Crystal, Space group, Theory, Remark, Result, experiment
ordered Ge0.75Si0.25, "R3m, No. 160", HSE12, -, calculated smallest direct gap 1.396 eV, -
zinc-blende ZnO, -, mBEEF, -, cell volume per atom 12 Å3/atom, ZnO (P63mc): volume 11.80 Å³/atom (diffraction)
VSn2Se4Te2, "C2/m, No. 12", rVV10, not the ground state, magnetization M 0.1 Bohr magnetons per atom, -
BaZn2O3, "Immm, No. 71", hybrid DFT (HSE06), -, "crystal density 6.547 g/cm3; mean nearest-neighbour distance 2.141 Å; a 3.518 Å; b-axis length 4.328 Å; lattice parameter c 10.53 Å; ⟨dNN⟩ (Ba site, 8-fold coordination) 2.817 Å", -
Ti3Mo5, "P4mm, No. 99", PET-MAD-S 1.6 (machine-learned potential), -, cell volume per atom 16 Å3/atom, -
ordered CdS0.6Se0.4, "I-4m2, No. 119", PET-OMat-S (machine-learned potential), -, ΔHf -0.6 eV/atom, -
Ga3AlB3N7, "R3m, No. 160", PET-OMAD-S (machine-learned potential), -, B0 233 GPa, -
silica, "Pna21, No. 33", hybrid DFT (HSE06), doubtful: it includes the strain energy of another functional's geometry, ΔHf -3.0 eV/atom, SiO2 (phase not stated): formation enthalpy -910 kJ/mol (298 K)